EuLu2O4 (Pnma): calculated and measured properties

Net moment
- calculated, PBE+U: 1 μB/atom
- calculated, r2SCAN meta-GGA: 0 μB/atom
- expt.: 1 μB (saturation moment per atom, powder, in a saturating field, 1.8 K, SQUID magnetization to 5 T)